Computed values

Within r2SCAN+rVV10, Bi4Te3S3 (R3m) is found to have a K/μ of 1.65, a longitudinal wave speed cL of 2.86 km s⁻¹, a S-wave velocity VS of 1.65 km s⁻¹, a mean sound speed of 1.83 km s⁻¹, a Debye temperature TD of 175 K and a minimum phonon thermal conductivity of 0.35 W/(m·K).

Within r2SCAN+rVV10, monoclinic Ba4RhAu (C2/c, no. 15) is found to have a barium 5p occupation number per atom of 6.0, a centroid of the occupied Ba 5p PDOS (EF = 0) of -14.17 eV, a rhodium 4d occupation number per atom of 9.1, a centroid of the occupied Rh 4d PDOS (EF = 0) of -1.91 eV, a gold 5d occupation number per atom of 9.8 and a centroid of the occupied Au 5d PDOS (EF = 0) of -4.85 eV.

Experiment gives ZnSnSb2 (I-42d) a bulk modulus of 52.6 GPa (polycrystal, from pulse-echo speeds of sound extrapolated to zero porosity). Within r2SCAN+rVV10, chalcopyrite ZnSnSb2 is found to have a dE_g/dP of 101 meV/GPa, a calculated V(dE_g/dV) of -5.06 eV, a calculated logarithmic volume derivative of the minimum direct bandgap of -5.06 eV and a B of 50.2 GPa.

Within r²SCAN, tetragonal ZrTi2In5 (I4/mmm, no. 139) is found to have a ρλ along the worst axis of 45.2 ×10⁻¹⁶ Ω m².